crystal; symmetry; system; functional; remark; result; experimental value
Ge5SiN8; F-43m; +3% biaxial strain in the (111) plane; PBEsol; -; calculated E_g^dir 1.286 eV; -
Ge2Ni3RuSi2; Pm; -; PBEsol; -; formation energy per atom -0.48 eV/atom; -
ordered AlAs0.875Sb0.125; Pm; -1.2% uniaxial strain along [010]; PBEsol; -; conduction-band effective mass 0.29 m_e; -
Sb2SiZn; P3m1; +1.2% uniaxial strain along [0001]; SevenNet-0 (machine-learned potential); -; "E_strain 0.708 meV atom⁻¹; uniaxial stress (tension positive) 0.664 GPa"; -
BaO6PbSnTi; P4_2/mmc; -; PBE; -; V/N 13.5 Å3/atom; -
Heusler Co2GeZn; -; -; PBEsol; -; "mean Fermi speed 2.663 10⁵ m/s; max. atomic spin moment m_s 0.099 μ_B"; -
MgZn3F8; Immm; -; MACE-MPA-0 (machine-learned potential); -; min. optical phonon freq. at Γ (imag. as negative) 86.21 cm⁻¹; -
LuO3Y; P3m1; -; PBE; without LO-TO splitting; highest Γ-point phonon frequency 500 cm⁻¹; -
YTaO4 (yttrium tantalate); P-4m2; -; SevenNet-l3i5 (machine-learned potential); without LO-TO splitting; highest Γ-point phonon frequency 653 cm⁻¹; YTaO4 (C2/c): highest zone-centre phonon = 825 cm⁻¹ (powder, Raman at room temperature)
CaZn2S2Se; P3m1; -; PBEsol; -; V/N 23.6 Å3/atom; -
Ga2O3; R-3; -; CHGNet 0.3.0 (machine-learned potential); -; "elastic stiffness coefficient c44 45.94 GPa; Poisson's ratio (Voigt–Reuss–Hill average) 0.302; longitudinal sound velocity v_l (polycrystalline) 6.105 km s⁻¹; transverse sound velocity v_t of the polycrystalline aggregate 3.251 km s⁻¹; θ_D from the mean sound velocity 492.2 K"; Ga2O3 (C2/m): Poisson's ratio = 0.31 (single crystal, resonant ultrasound spectroscopy), Debye temperature = 562 K (single crystal, from elastic constants measured by resonant ultrasound spectroscopy)
K3O12W4; Im-3m; +2% uniaxial strain along [001]; PBE; -; calculated E_g 0.00 eV; -
N3W4; I4/mmm; -; MACE-MPA-0 (machine-learned potential); without LO-TO splitting; highest Γ-point phonon frequency 561 cm⁻¹; -
ordered Mo0.5W0.5N; P4/mmm; -; AM05; -; calculated E_g 0.00 eV; -
CoCuPt; P6_3/mmc; -; PW91; -; "electronic density of states near the Fermi level (within about 0.2 eV) 1.238 states/eV per atom; near-E_F spin polarization -74.28 %; max. atomic spin moment m_s 1.888 μ_B"; -
In3Sn; Cmmm; -; PBE; -; "a 7.213 Å; lattice constant b 9.068 Å; unit cell dimension c 3.380 Å; crystallographic density D_x 6.958 g/cc; average nearest-neighbor distance 3.354 Å; minimum first-shell coordination distance d_min of In 3.354 Å"; -